Computed values

r2SCAN+rVV10 run on Rh2Ge3Te3 [P-1], (001) surface finished: surface energy per unit area = 0.6 J/m2
DFT (r2SCAN) run on Cu₁₇AlP₉ (copper aluminum phosphide) [Pmm2, #25], (100) surface plane finished: surface energy per unit area = 1.0 J/m2
r2SCAN+rVV10 run on Ba₂₁P₄S₁₄ [C2/m, #12] finished: heat of formation = -2.1 eV atom⁻¹
r2SCAN, against HSE06's band edges run on Zr₂O₃S [P2₁, #4], point defect N(O) finished: donor energy level below the bottom of the conduction band = 2.54 eV, defect acceptor level above the valence band edge = 1.57 eV, depth of the deepest nitrogen defect level = 1.57 eV
DFT (r2SCAN) run on Rb₂ZnMn₂Se₄ (rubidium zinc manganese selenide) [Ibam, #72] finished: mean atomic volume = 28 Å³/atom
DFT (r2SCAN) run on Pd₆CaNa₂RbB₂ [P6/mmm, #191] finished: modulus of rigidity (G) = 27 GPa, Young's modulus = 71 GPa
DFT (r2SCAN) run on Mo2CoAs3 [P63/mmc] (remark: the magnetic order is undecided) finished: net magnetization = 0.0 μB per atom
DFT (r2SCAN) run on Ag3PO4 [P-43m] finished: theoretical density = 6.08 g/cm3, atomization energy per atom = 4.11 eV atom⁻¹ [expt.: Ag3PO4 (P-43n): density = 6.37 g/cm³]
DFT (r2SCAN) run on SnSi₂₃O₄₈ [Cmmm, #65] finished: modulus of rigidity (G) = 214 GPa, Young's modulus = 521 GPa
r2SCAN+rVV10 run on Ba₃Pb₂B₃O₉Br (110) surface [C222₁, #20] (remark: from the mean of two faces 1.0 eV apart) finished: semilocal EA = 1.03 eV, ionization energy (IE) calculated with a semilocal XC functional = 4.63 eV
DFT (r2SCAN) run on Ga₂ZnMgAgNaS₆ (111) surface [C2, #5] finished: surface energy per unit area = 0.5 J/m2
DFT (r2SCAN) run on CsC₉ (cesium carbide) [C2/m, #12] finished: modulus of rigidity (G) = 69 GPa, Young's modulus = 168 GPa
DFT (r2SCAN) run on YSc₂Ga₄ intermetallic [I4/mmm, #139] finished: heat of formation = -0.7 eV atom⁻¹
DFT (r2SCAN) run on MgCsPO₄ (100) surface [Pnma, #62] finished: surface energy per unit area = 0.6 J/m2
DFT (r2SCAN) run on BaPtAu₄ intermetallic [P-6m2, #187], (11-21) surface plane finished: surface energy per unit area = 0.9 J/m2
hybrid DFT (HSE06) run on Ta₂Te₂O₁₁ [C2/c, #15], neutral point defect Va(O), O-rich growth conditions finished: formation energy = 2.3 eV
DFT (r2SCAN) run on Mo5Si3C [P63/mcm] finished: theoretical density = 8.01 g/cm3, decomposition energy ΔEd (compound minus competing phases) = 41 meV atom⁻¹, atomization energy per atom = 5.85 eV atom⁻¹, total density of states (TDOS) at EF = 0.46 per eV per atom
r2SCAN+U+rVV10 run on SrCuO2 [Cmcm], (101) surface finished: surface energy per unit area = 1.0 J/m2
DFT (r2SCAN) run on Hf₂TiAu₂B₄ (hafnium titanium gold boride) [Immm, #71] finished: heat of formation = -0.8 eV atom⁻¹
DFT (r2SCAN) run on Mo₃Ni₂₀B₆ (molybdenum nickel boride) [Fm-3m, #225] finished: modulus of rigidity (G) = 107 GPa, Young's modulus = 283 GPa
rev-vdW-DF2 run on MgGa₂Se₄ (magnesium gallium selenide) [P2/m, #10] finished: theoretical Eg = 1.0 eV [expt.: MgGa2Se4 (defect chalcopyrite-like, tetragonal, I-4): band gap = 2.96 eV (powder, 300 K, UV-Vis-NIR diffuse reflectance)]
DFT (r2SCAN) run on NiPd3Cu2In2 [C2/m] finished: net magnetization = 0.0 μB per atom
DFT-PBEsol run on hexagonal ZrO (21-30) surface finished: surface energy per unit area = 2.0 J/m2
DFT (r2SCAN) run on CaRh₂ZnP (calcium rhodium zinc phosphide) [P4/nmm, #129], (101) surface plane finished: E_vac − EF = 3.3 eV